| crystal | space group | case | theory | result | expt. |
|---|---|---|---|---|---|
| Ga2Al2N3P | R3m, no. 160 | +1% biaxial strain in the (0001) plane | SG4 | density of states within about 0.2 eV of the Fermi level 0.083 states/eV per atom | - |
| gamma′-U2Mo | - | - | HSE03 | density of states within about 0.2 eV of the Fermi level 1.656 states/eV per atom; mean Fermi velocity 2.826 10⁵ m/s | - |
| ScTiMn4 | F-43m, no. 216 | spins parallel | BLYP | density of states within about 0.2 eV of the Fermi level 1.179 states/eV per atom; spin polarisation near the Fermi level 47.09 %; largest spin moment on one atom 0.665 μB | - |
| TiHfTaSe6 | P3m1, no. 156 | - | rVV10 | density of states within about 0.2 eV of the Fermi level 0.402 states/eV per atom; shear modulus (Hill average) 24.54 GPa; Young's modulus (Hill average) 60.75 GPa; elastic constant C11 112.2 GPa; elastic constant C12 25.80 GPa; elastic constant C13 13.77 GPa | - |
| FeCo2Al | P4/mmm, no. 123 | on the lattice of FeCo2Sn | PBEsol | density of states within about 0.2 eV of the Fermi level 0.444 states/eV per atom; mean Fermi velocity 3.354 10⁵ m/s; spin polarisation near the Fermi level -2.14 %; largest spin moment on one atom 2.834 μB; magnetocrystalline anisotropy (positive for an easy axis) -0.036 meV/atom; magnetocrystalline anisotropy per volume (positive for an easy axis) -0.447 MJ/m³ | CoFe0.5Al0.5 (Pm-3m): ordered moment 2.68 μB (film, 10 nm, for Fe, 300 K, XMCD sum rules) |
| Y4Ag3Zn | P4/mmm, no. 123 | +2% biaxial strain in the (001) plane, other dimensions held | PBEsol | density of states within about 0.2 eV of the Fermi level 0.736 states/eV per atom; energy relative to the unstrained cell 8.187 meV/atom; mean in-plane stress, positive in tension 2.931 GPa | - |
| PtZn7 | Fm-3m, no. 225 | +1.5% biaxial strain in the (110) plane, other dimensions held | PBEsol | density of states within about 0.2 eV of the Fermi level 0.242 states/eV per atom; mean in-plane stress, positive in tension 3.734 GPa | - |
| NbCuAl | Imma, no. 74 | - | r2SCAN+rVV10 | density of states within about 0.2 eV of the Fermi level 0.478 states/eV per atom | - |